Simulation summary

DFT-LDA predicts that Sc₂GaAlN₄ (scandium gallium aluminum nitride) [P3m1] has a calculated bandgap of 2.7 eV.
HSE06 hybrid DFT gives CsKRb₂Li₄Te₄ [I4mm] (-0.75% biaxial strain parallel to (001)) a calculated bandgap of 3.1 eV.
DD-r2SCANH gives Li₃TaSe₂Te₂ [Cmm2] (ε_[010] = -0.75%, uniaxial) a calculated bandgap of 3.8 eV.
TM predicts that AgH₃NBr [P2₁/m] has a calculated bandgap of 2.4 eV.
r2SCAN meta-GGA gives Ba₂CuAuO₄ (barium copper gold oxide) [P4/mmm] ((100) biaxial strain, ε∥ = -3%, ε⊥ = 0) a calculated bandgap of 0.0 eV.
r2SCAN meta-GGA gives Rb₂Pd₃Se₄ (rubidium palladium selenide) [Fmmm] a calculated bandgap of 1.0 eV.
BEEF-vdW gives Cs₂AgAuTe₂ (cesium silver gold telluride) [P6̄m2] (ε_[0001] = -1%, uniaxial) a calculated bandgap of 0.0 eV.
HSE06 hybrid DFT gives MgZnHgO3 [P2/m] (+1% uniaxial strain along [001]) a calculated bandgap of 2.1 eV.
HSE06 hybrid DFT gives Rh₂AgZn₃ intermetallic [Cmmm] a calculated bandgap of 0.0 eV.
r2SCANh gives ScBiS₃ (scandium bismuth sulfide) [R3c] a calculated bandgap of 2.5 eV.
HSE06 hybrid DFT predicts that Rb₄ZnSb₂ (rubidium zinc antimonide) [R3̄m] has a calculated bandgap of 1.3 eV.
GW (G₀W₀@PBEsol) predicts that Si₅GeP₆ [Cm] has a calculated bandgap of 1.0 eV.
HSE06+D3 predicts that PbBrI [R3̄m] (pressure: 3 GPa) has a calculated bandgap of 2.6 eV.
r2SCAN+D3(BJ)+SOC predicts that W5Ag [Cmmm] (+2% biaxial strain in the (001) plane) has a calculated bandgap of 0.0 eV.
evGW0@r2SCAN predicts that PtSeSO₈ [Cm] has a calculated bandgap of 5.0 eV.
TASK predicts that AgAlSe₂ (silver aluminum diselenide) [P4̄m2] ((001) biaxial strain, ε∥ = +2.4%, ε⊥ = 0) has a calculated bandgap of 2.2 eV. Experimentally, unstrained AgAlSe2 (I-42d) has a band gap of 2.7 eV (powder, diffuse reflectance).